Computed values

At the PBEsol level, cubic BaSnO3 shows a mean atomic volume of 14.0 Å³/atom. In experiments on it, the volume is 13.87 Å³/atom (diffraction).
At the MACE-MPA-0 (machine-learned potential) level, Al [Ia-3] (at 2.5 GPa) shows a mean atomic volume of 22.5 Å³/atom. When Al (Fm-3m) at ambient pressure is measured, the volume is 16.60 Å³/atom (diffraction).
According to PBE, SiCO4 [C2] (at 7.5 GPa) has a mean atomic volume of 11.4 Å³/atom.
At the r2SCAN level, enargite Cu3AsS4 shows a mean atomic volume of 18.1 Å³/atom. Experimentally, Cu3AsS4 (Pmn21) has a volume of 18.46 Å³/atom (diffraction).
According to PBE+D3(BJ), S [Pbam] (+1% uniaxial strain along [001]) has a mean atomic volume of 20.8 Å³/atom. Experiment gives unstrained S (Fddd) a volume of 25.78 Å³/atom (diffraction).
According to PET-OMAD-S+D3(BJ) (machine-learned potential), ordered In0.25Ga0.75Se [Cm] (+1.5% uniaxial strain along [100]) has a mean atomic volume of 24.2 Å³/atom.
According to PBEsol, MgZnPI [P3m1] (at 8 GPa) has a mean atomic volume of 22.7 Å³/atom.
According to PBE, rutile TiO2 [P42/mnm] (-2% uniaxial strain along [001]) has a mean atomic volume of 10.6 Å³/atom. As measured, unstrained TiO2 (P42/mnm) has a volume of 10.39 Å³/atom (300 K, diffraction).
According to Tersoff (force field), ordered Ge0.25Si0.75 [R3m] (-2.4% uniaxial strain along [0001]) has a mean atomic volume of 20.3 Å³/atom.
At the r²SCAN+D3(BJ) level, barium aluminum silicide (BaAlSi) [P-6m2] (-1.5% biaxial strain in the (0001) plane) shows a mean atomic volume of 27.0 Å³/atom.
According to PBE, La2YAl3O9 [P4/mmm] (-0.75% biaxial strain in the (001) plane) has a mean atomic volume of 10.7 Å³/atom.
According to SevenNet-l3i5 (machine-learned potential), copper gallium sulfide (CuGaS2) [P3m1] has a mean atomic volume of 19.3 Å³/atom. As measured, CuGaS2 (I-42d) has a volume of 18.75 Å³/atom (diffraction).
At the LAK level, cobalt nickel silicide (CoNiSi4) [P4/mmm] shows a mean atomic volume of 12.9 Å³/atom.
At the PET-MAD-S 1.6+D3(BJ) (machine-learned potential) level, CuBiSeCl2 [Cmcm] (+0.8% biaxial strain in the (001) plane) shows a mean atomic volume of 22.7 Å³/atom.
At the LDA level, PtGa4 [Fmmm] (remark: doubtful: it relaxed to a cell whose proportions differ from the given one's by over 8%) shows a mean atomic volume of 17.5 Å³/atom.
At the PBEsol level, lithium tungsten oxide (Li2W2O7) [P-1] (-2% biaxial strain in the (001) plane) shows a mean atomic volume of 12.1 Å³/atom. Experiment gives unstrained Li2W2O7 (P-1) a volume of 12.26 Å³/atom (diffraction).
According to LDA, gallium bismuth selenide (Ga2BiSe4) [P4/nnc] has a mean atomic volume of 25.8 Å³/atom.
According to PBE+D3(BJ), NbMoS2Se2 [P3m1] has a mean atomic volume of 19.1 Å³/atom.
According to PBE, HfO2 [Pca21] (remark: doubtful) has a mean atomic volume of 11.4 Å³/atom. Experiment gives HfO2 (P21/c) a volume of 11.53 Å³/atom (diffraction).
At the PET-OMAD-S+D3(BJ) (machine-learned potential) level, BeCd4Se2Te3 [Cm] (+1% uniaxial strain along [001]) shows a mean atomic volume of 28.0 Å³/atom.
According to PET-MAD-S 1.6 (machine-learned potential), ZrSiC2 [P3m1] has a mean atomic volume of 13.4 Å³/atom.
According to PBE+D2, B1 LiH (-3.6% biaxial strain in the (111) plane) has a mean atomic volume of 6.6 Å³/atom. Experiment gives unstrained LiH (Fm-3m) a volume of 8.16 Å³/atom (diffraction).
At the rev-vdW-DF2 level, SnPb3Se3Te [P4mm] shows a mean atomic volume of 30.2 Å³/atom.
At the PBE level, scandium magnesium bismuth antimonide (ScMgBiSb) [P4/nmm] shows a mean atomic volume of 25.5 Å³/atom.